First-principles data

BeO (space group P4_2/mnm, no. 136)
functional: r²SCAN+D3(BJ)-ATM
mean atomic volume: 7.1 A^3/atom
expt.: volume = 6.97 Å³/atom (diffraction)

MgS (space group R3m, no. 160)
functional: revTPSS
mean atomic volume: 22.9 A^3/atom
expt.: MgS (Fm-3m): volume = 17.61 Å³/atom (diffraction)

ordered Cs0.5K0.5TlPb (space group P4mm, no. 99)
functional: GGA-PBEsol
mean atomic volume: 38.3 A^3/atom

Hf2VS2Se3Te (space group Cm)
functional: optPBE-vdW
mean atomic volume: 24.6 A^3/atom

Y2In2AlN5 (space group R-3m, no. 166)
functional: MACE-MPA-0 (machine-learned potential)
mean atomic volume: 12.8 A^3/atom

ordered Sn0.6Si0.3Ge0.1 (space group R3m, no. 160), -1% [11-20] uniaxial strain
functional: MACE-MPA-0 (machine-learned potential)
mean atomic volume: 29.0 A^3/atom

1T-PtSe2 (space group P-3m1, no. 164)
functional: DFT-LDA
remark: doubtful: it relaxed to a cell whose proportions differ from the given one's by over 8%
mean atomic volume: 19.3 A^3/atom
expt.: volume = 20.18 Å³/atom (diffraction)

ordered In0.25Al0.75P0.5As0.5 (space group Amm2, no. 38), +1.2% [100] uniaxial strain
functional: PET-OMat-S (machine-learned potential)
mean atomic volume: 23.6 A^3/atom

ordered Pb2GeSe0.5Te2.5 (space group P3m1, no. 156)
functional: r²SCAN
mean atomic volume: 31.7 A^3/atom

Mg2FeH6 (space group Fm-3m)
functional: PET-OMAD-S (machine-learned potential)
mean atomic volume: 7.1 A^3/atom
expt.: volume = 7.38 Å³/atom (diffraction)

AlCu (space group P6/mmm, no. 191), +2.4% [1-100] uniaxial strain
functional: HSE
mean atomic volume: 15.3 A^3/atom
expt.: unstrained AlCu (C2/m): volume = 14.03 Å³/atom (diffraction)

Ta2Nb3VN6 (space group P-6m2, no. 187)
functional: PET-OMat-S (machine-learned potential)
mean atomic volume: 10.5 A^3/atom

HfZrSnS6 (space group Cm, no. 8)
functional: HSE06+D3(BJ)
mean atomic volume: 21.6 A^3/atom

SrIr2B2 (space group Fddd)
functional: r²SCAN
mean atomic volume: 15.3 A^3/atom
expt.: volume = 15.19 Å³/atom (diffraction)

Mg2LaPd2 (space group Fmmm, no. 69)
functional: DFT-LDA
mean atomic volume: 20.3 A^3/atom

YScIn2N4 (space group R-3m, no. 166)
functional: PET-OMat-S+D3(BJ) (machine-learned potential)
mean atomic volume: 12.7 A^3/atom

Ti2NbTe2 (space group I4/mmm, no. 139)
functional: HSE06+D3(BJ)
mean atomic volume: 19.7 A^3/atom

BaMnAs (space group P4/nmm, no. 129)
functional: SevenNet-0 (machine-learned potential)
remark: doubtful: it relaxed to a cell whose proportions differ from the given one's by over 8%
mean atomic volume: 31.2 A^3/atom

B1 InP, -2.25% [111] uniaxial strain
functional: PET-OMat-S (machine-learned potential)
mean atomic volume: 21.0 A^3/atom
expt.: unstrained InP (F-43m): volume = 25.41 Å³/atom (diffraction)

ordered GaP0.25As0.5Sb0.25 (space group Pmm2, no. 25)
functional: MS1
mean atomic volume: 23.7 A^3/atom

Sn (space group Cmcm, no. 63)
functional: PET-OMAD-S (machine-learned potential)
mean atomic volume: 37.6 A^3/atom
expt.: Sn (I41/amd): volume = 27.06 Å³/atom (298 K, diffraction)

Ag2ZnGeTe4 (space group I-4, no. 82)
functional: r²SCAN
mean atomic volume: 30.5 A^3/atom

L12 Pt3Pb
functional: revTPSS
mean atomic volume: 16.7 A^3/atom
expt.: volume = 16.71 Å³/atom (diffraction)

ordered In0.5Ga0.25Al0.25Sb0.75P0.25 (space group Cm, no. 8)
functional: vdW-DF
mean atomic volume: 32.6 A^3/atom

LuGaSe2 (space group Pm, no. 6)
functional: MACE-MPA-0 (machine-learned potential)
remark: doubtful
mean atomic volume: 22.3 A^3/atom

roquesite (CuInS2)
functional: HSE12s
mean atomic volume: 21.6 A^3/atom
expt.: volume = 21.04 Å³/atom (diffraction)

CaAu4Ag2 (space group I4/mmm, no. 139)
functional: HSE
mean atomic volume: 19.9 A^3/atom

Ir4NiPd3Si4 (space group I-42m)
functional: HSE12
mean atomic volume: 13.6 A^3/atom

ZnFeP2O7 (space group P1, no. 1)
functional: GGA-PBEsol
mean atomic volume: 11.2 A^3/atom

N3Cl (space group Cmc2_1, no. 36)
functional: rVV10
mean atomic volume: 16.6 A^3/atom

SrMgCu2Ge2 (space group P-3m1)
functional: GGA-PBEsol
mean atomic volume: 18.5 A^3/atom

NaScSe2 (space group R-3m, no. 166)
functional: GGA-PBEsol
mean atomic volume: 22.5 A^3/atom